compound  space group  case  experiment  method  remark  result
monoclinic TiSi2O6  C2  (100) plane strained biaxially by +2%, remaining dimensions unchanged  -  PBE  doubtful  effective mass of electrons 6.75 m0
rhombohedral ordered Cd0.5Zn0.5Se  R3m  -  Cd0.5Zn0.5Se (alloy, F-43m): band gap 2.1 eV (experimental value quoted from Adachi's 2009 compilation)  GLLB-SC  -  calculated band gap 1.6 eV
TaReB4  P-6m2  -  -  LDA  -  formation energy from the elements -0.4 eV/atom
SrCaFeTaO6  F-43m  -  -  PBEsol  -  net magnetization 0.5 μ_B/atom
tetragonal SrPbTi2O6  I-42m  -  -  PBEsol  doubtful  effective mass of electrons 0.62 m0
AlGaV2Se8  C2  +0.75% biaxial strain in the (001) plane  -  PBE0+D3(BJ)-ATM  doubtful: it includes the strain energy of another functional's geometry  ΔE vs. the undeformed cell 0.334 meV/atom
tetragonal HfCoNiSi2  I-4m2  -3% [001] uniaxial strain  -  MACE-MPA-0 (machine-learned potential)  -  V/N 13 Å^3/atom
BaSnP2O8  C2/m  +1.6% uniaxial strain along [001]  -  LDA  doubtful: it includes the strain energy of another functional's geometry  ΔE vs. the undeformed cell 2.223 meV/atom
rhombohedral IrAl3  R-3m  -2.4% [1-100] uniaxial strain  -  vdW-DF-cx  -  density of states within about 0.2 eV of the Fermi energy 0.391 states/eV per atom; ΔE vs. the undeformed cell 5.206 meV/atom; uniaxial stress (+ tensile, − compressive) -4.617 GPa
tetragonal W2ZrSi2  I4/mmm  -  -  SevenNet-l3i5 (machine-learned potential)  -  formation energy from the elements -0.4 eV/atom
trigonal MgCd3Zn2S6  P3m1  (0001) plane strained biaxially by +2%, remaining dimensions unchanged  -  HSE06@PBE  -  calculated band gap 2.3 eV
WSnS3Se  P3m1  -  -  vdW-DF-cx  -  density of states within about 0.2 eV of the Fermi energy 0.282 states/eV per atom
theta-Fe3C  -  uniaxial strain ∥ [001]: +2%, transverse dimensions constant  unstrained Fe3C (cementite, Pnma): saturation moment per atom 1.2 μB (291 K, average per Fe atom at 18 C)  PBE  -  net magnetization 1.4 μ_B/atom
Ni4AuAgSn4  Pm  -  -  optB88-vdW  -  formation energy from the elements 0.0 eV/atom
γ-Si3N4  Fd-3m  at 15 GPa  -  PBEsol  -  ΔH relative to P63/m -117.2 meV/atom
rhombohedral RuFe3Sn4  R3  -  -  PET-OMat-S (machine-learned potential)  -  V/N 17 Å^3/atom
trigonal Cd6S3Se2Te  P3m1  -  -  MACE-MPA-0 (machine-learned potential)  -  arithmetic mean of the Voigt and Reuss shear moduli 13.43 GPa; Young's modulus (Voigt–Reuss–Hill average) 36.46 GPa; single-crystal elastic constant C11 64.62 GPa; single-crystal elastic constant C12 32.51 GPa; single-crystal elastic constant C13 29.09 GPa; single-crystal elastic constant C33 72.72 GPa
Ta4CoPt6Ge2  Pbam  -  -  PBE  -  net magnetization 0.2 μ_B/atom
tetragonal Ba2Cd2BiAsF2  P4mm  ε_biax = +1% in the (001) plane  -  PBE+D3(BJ)  -  calculated minimum direct band gap 0.406 eV
Hf5ZrN6  P-6m2  -2% biaxial strain in the (0001) plane  -  PET-MAD-S 1.6 (machine-learned potential)  -  V/N 11 Å^3/atom
tetragonal W7Ru  P-4m2  -  -  PW91  -  calculated band gap 0.0 eV
cubic W6Mn6B  Fd-3m  -  -  PBE  -  V/N 13 Å^3/atom
trigonal ordered Ga0.625Al0.375Se0.75S0.25  P3m1  -  -  HSE06@PBE  -  calculated band gap 1.7 eV
In2AlN3  I-4m2  -  -  MACE-MPA-0 (machine-learned potential)  -  single-crystal elastic constant C44 85.03 GPa